DFT results

We ran r²SCAN on Cu₃SiO₃ in Pmc2₁ and found that its magnetic moment is 0.0 Bohr magnetons per atom. We ran r²SCAN on FeRuPd₂ in I4/mmm and found that its shear modulus μ is 80 GPa and its Young's modulus (Y) is 211 GPa. We ran r2SCAN+rVV10 on PtIn₂Te₅ in R3m and found that its volumetric mass density is 7.32 g/cm³, its E_compound − E_competing phases is 62 meV/atom, its cohesion energy is 3.35 eV per atom and its total DOS at the Fermi energy is 0.15 per eV per atom. We ran r²SCAN on BaY₂Te₄ in Pnma and found that its mean atomic volume is 36 Å^3/atom. As measured, it has a volume of 34.95 Å³/atom (diffraction). When Ir2P in Fm-3m is calculated with r²SCAN, the ΔE_f is -0.5 eV per atom. We ran r2SCAN+U on Cu₂Mn(PO₄)₂ in P1̄ and found that its volumetric mass density is 3.99 g/cm³ and its E_compound − E_competing phases is 66 meV/atom. When a (21̄1̄3)-oriented surface of MnSiO₃ in R3̄ is calculated with r2SCAN+U, the surface energy γ is 0.9 J/m². When HfV₂Co in R3m is calculated with r²SCAN, the magnetic moment is 0.0 Bohr magnetons per atom.